Computed values

| Formula | Space group | System | Functional | Result | experiment |
|---|---|---|---|---|---|
| tetragonal lead tin oxide PbSnO2 | P4mm, No. 99 | uniaxially strained by +1.5% along [110] | rev-vdW-DF2 | average transverse strain -0.432 % | - |
| Sn4SSe7 | C2 | on the lattice of Ge4SSe7 | TPSS | effective mass of electrons 0.18 mₑ | - |
| monoclinic tantalum niobium oxide TaNbO5 | P21/m, No. 11 | +1.5% (001) biaxial strain | HSE06@PBE | computed band gap E_g 3.54 eV | - |
| hexagonal zinc indium gallium oxide Zn2InGaO5 | P63/mmc, No. 194 | - | LDA | computed direct gap E_g,dir 1.009 eV | band gap = 3.23 eV (powder, optical gap) |